Within PET-OMat-S (machine-learned potential), Sc2ZrAs3 (I4/mmm, no. 139) is found to have a Voigt–Reuss–Hill shear modulus of 54.72 GPa, a Hill-averaged Young's modulus of 138.0 GPa, a C11 of 164.6 GPa, a C12 of 90.03 GPa, a C13 of 33.48 GPa and a C33 of 224.5 GPa.
Within r2SCAN meta-GGA, Sc5RuAu4 (P4/mmm, no. 123) is found to have a calculated density of 9.858 g/cm^3, an average nearest-neighbor distance ⟨dNN⟩ of 2.877 angstrom, a cell parameter a of 3.313 angstrom, a cell length c of 17.09 angstrom and a Ru-site bond length averaged over the 8 nearest neighbours of 2.797 angstrom.
Within r2SCAN+SOC, UPd2Ge2 (I4/mmm) is found to have a DOS near EF (about ±0.4 eV) of 0.921 states/eV per atom, a largest single-site spin moment (m_max) of 2.376 μB and a maximum absolute local orbital moment of 1.393 μB. In the lab, it shows an ordered moment of 2 μB (ThCr2Si2 type, for U).
GdMn2Si2 (I4/mmm, no. 139) (+1.6% biaxial strain in the (001) plane) was studied in r2SCAN meta-GGA, where its total magnetic moment per atom equals 2.4 μB/atom. When unstrained GdMn2Si2 (ThCr2Si2 type, I4/mmm) is measured, the saturation moment per atom is 0.874 μB (powder, 4.2 K, at 20 kOe, Faraday method).
Within r2SCAN+rVV10, FeIr8 (I4/mmm, no. 139) (+3% biaxial strain in the (001) plane) (remark: doubtful: the average over energy may be far from the value at the Fermi level itself, and can even change the other way) is found to have a DOS near EF (about ±0.2 eV) of 0.921 states/eV per atom.
Within rSCAN, orthorhombic CsPbBr3 (-2.4% uniaxial strain along [010]) is found to have a median energy of optical excitations of 6.372 eV.
Sn3Pb3Se5Te (P3m1, no. 156) was studied in SCAN+rVV10, where its V/N equals 29 Å³ per atom.
Within DFT-LDA, MoVS2Se2 (P-6m2, no. 187) is found to have a total magnetic moment per atom of 0.1 μB/atom.
MoCr5 (Cmmm, no. 65) was studied in SevenNet-l3i5 (machine-learned potential), where its formation energy per atom equals 0.0 eV atom⁻¹.
Within r2SCAN+rVV10, Sn2Mo2Se3Te5 (Cm, no. 8) (at 8 GPa) is found to have a V/N of 23 Å³ per atom.
ordered Nb3As0.75P0.25 (Fm-3, no. 202) was studied in PET-MAD-S 1.6 (machine-learned potential), where its polycrystalline longitudinal elastic wave velocity vl equals 5.537 km s⁻¹, its vt (polycrystal) equals 3.140 km s⁻¹ and its Debye temperature from elastic constants equals 406.6 K.
BaTiBi2 (Cmcm, no. 63) was studied in GGA-PBEsol, where its formation energy per atom equals -0.5 eV atom⁻¹.
V2Sn2S7Se (P3m1, no. 156) (on the lattice of Nb2Sn2S7Se) was studied in optB86b-vdW, where its largest single-site spin moment (m_max) equals 1.148 μB.
Within optB88-vdW, BaCa3Rh6Cu2 (R3m, no. 160) (-3.6% uniaxial strain along [0001], other dimensions held) is found to have a calculated electronic band gap of 0.0 eV.
Within r2SCAN meta-GGA, hexagonal BaF2 (at 4 GPa) is found to have a V/N of 16 Å³ per atom. In experiments on BaF2 (Fm-3m) at ambient pressure, the volume is 19.86 Å³/atom (diffraction).
TaCrIr6 (P4/mmm) was studied in DFT-LDA, where its local orbital moment on the most magnetic species equals 0.019 μB, its Poisson's ratio νH in the Hill approximation equals 0.238, its polycrystalline longitudinal elastic wave velocity vl equals 5.726 km s⁻¹, its vt (polycrystal) equals 3.357 km s⁻¹ and its Debye temperature from elastic constants equals 461.5 K.